First-principles data

At the PBEsol level, TaNbCN (P3m1, no. 156) shows an energy of formation of -0.84 eV per atom.
According to PBE, LiPd2Mg (Fm-3m, no. 225) has a bulk modulus of 85 GPa.
According to MACE-MPA-0 (machine-learned potential), a sheet of HfTiTe6 has an energy of formation of -0.58 eV per atom.
At the SevenNet-l3i5 (machine-learned potential) level, Cd5ZnSSe5 (Pm, no. 6) (remark: without LO-TO splitting) shows a top optical phonon of 248 cm⁻¹.
According to PBEsol, a two-dimensional structure of In3Se2S (+1.5% biaxial strain in its plane) (remark: doubtful) has an ionization potential of 6.10 eV.
According to PBE, tetragonal tungsten disilicide (I4/mmm, no. 139) has an energy of formation of -0.34 eV per atom. Experimentally, it has a formation enthalpy of -22.168 kcal/mol (298 K).
At the PET-OMat-S (machine-learned potential) level, InBPAs (P3m1, no. 156) shows a volume of 19.8 Å³ per atom.
According to MACE-MPA-0 (machine-learned potential), AgMgAsS3 (Cc, no. 9) has a volume of 23.1 Å³ per atom.
According to PBE, Mg2Cu5 (I4/mmm, no. 139) (-1.5% biaxial strain in the (001) plane) has a density of states within about 0.2 eV of the Fermi level of 0.318 states/eV per atom and a mean in-plane stress, positive in tension of -1.146 GPa.
At the PET-OMat-S (machine-learned potential) level, Y2Ni12As7 (P-6, no. 174) (-1% biaxial strain in the (0001) plane) shows a volume of 13.7 Å³ per atom.
According to PBE, In4GaSb5 (R3m, no. 160) (at 3 GPa) has a change in volume of -6.519 %.
According to r²SCAN, CoNi7Ge4Si4 (Pm, no. 6) (+1% biaxial strain in the (010) plane) has a lattice constant a of 5.233 Å, a lattice constant b of 3.319 Å, a lattice constant c of 11.58 Å, a density of 7.202 g/cm³, a mean distance to the nearest neighbour of 2.294 Å and a shortest distance from Si to its first shell of neighbours of 2.247 Å.
According to PBE, Cd2MnZnTe4 (Cm, no. 8) has a mean electron mass of 0.06 electron masses.
At the r²SCAN level, In3Sb (Pmm2, no. 25) (-2.4% biaxial strain in the (100) plane) (remark: doubtful) shows a density of states within about 0.2 eV of the Fermi level of 0.416 states/eV per atom, a mean Fermi velocity of 7.941 10⁵ m/s and an energy relative to the unstrained cell of 7.193 meV/atom.
At the LDA level, Cd2ZnS3 (Imm2, no. 44) shows a shear modulus (Hill average) of 23.13 GPa, a Young's modulus (Hill average) of 62.56 GPa, a Poisson's ratio (Hill average) of 0.352, a longitudinal speed of sound in a polycrystal of 4.605 km/s and a transverse speed of sound in a polycrystal of 2.198 km/s.
According to PBE, tetragonal LaOCl (P4/nmm) (+3% biaxial strain in the (001) plane, other dimensions held) has a theoretical band gap of 4.20 eV.
At the PBE+U level, Ni4Sn2As2O13 (Imm2, no. 44) shows a lattice constant a of 6.881 Å, a lattice constant b of 7.004 Å and a lattice constant c of 9.827 Å.
According to r2SCAN+D3(BJ), In4SeS3 (P1, no. 1) (-0.75% biaxial strain in the (001) plane) has a longest distance from Se to its first shell of neighbours of 2.685 Å and a strain normal to the (001) plane of 0.278 %.
According to HSE06+D3(BJ), a two-dimensional structure of Bi2Sb2SeTe5 (+3% uniaxial strain along a shortest lattice vector) has a theoretical smallest direct gap of 1.192 eV.
According to LDA, ScAl3N4 (Pm-3m, no. 221) (+3% uniaxial strain along [110]) (remark: without LO-TO splitting) has a top optical phonon of 748 cm⁻¹.
At the r²SCAN level, BaPbSn2O6 (P4/mmm, no. 123) (-0.5% uniaxial strain along [001]) shows an energy relative to the unstrained cell of 0.356 meV/atom and a uniaxial stress, positive in tension of -1.294 GPa.
At the PET-OMAD-S (machine-learned potential) level, ZnS (zinc sulfide) (P3_121, no. 152) (remark: doubtful) shows a volume of 15.8 Å³ per atom. Experimentally, ZnS (P63mc) has a volume of 19.81 Å³/atom (diffraction).
According to MACE-MPA-0 (machine-learned potential), ferroelectric orthorhombic zirconia (+0.75% uniaxial strain along [001]) has an energy relative to the unstrained cell of 0.659 meV/atom and a uniaxial stress, positive in tension of 2.389 GPa.
According to SevenNet-l3i5 (machine-learned potential), YScO3 (yttrium scandate) (P3m1, no. 156) has a volume of 12.7 Å³ per atom.
According to LDA, WSTe (R3m, no. 160) (+2.25% shear strain between [0001] and [1-100]) has a theoretical smallest direct gap of 1.657 eV.
According to r²SCAN, HfZrTi2O8 (P2, no. 3) (+1% uniaxial strain along [010]) has a hole mass (harmonic mean over directions) of 1.643 m_e.
At the r²SCAN level, Hf2VTiO8 (Pmm2, no. 25) shows a largest spin moment on one atom of 0.884 μB.
According to SevenNet-0 (machine-learned potential), MoTiTe4 (P4/mmm, no. 123) (+0.75% biaxial strain in the (001) plane) has a volume of 25.9 Å³ per atom.
At the PBEsol level, LaYAl2O6 (R32) shows a mean electron mass of 1.26 electron masses.
According to RPBE, Li4ZrTiSi2O10 (P4mm, no. 99) (+1.2% biaxial strain in the (001) plane) has a theoretical band gap of 3.23 eV.
According to GLLB-SC, Ge2SeTe (Cm, no. 8) (+2% biaxial strain in the (010) plane, other dimensions held) has a hole mass (harmonic mean over directions) of 0.306 m_e.
According to PBEsol, InGa3N4 (P3m1, no. 156) (-2% uniaxial strain along [0001]) has a volume of 12.2 Å³ per atom.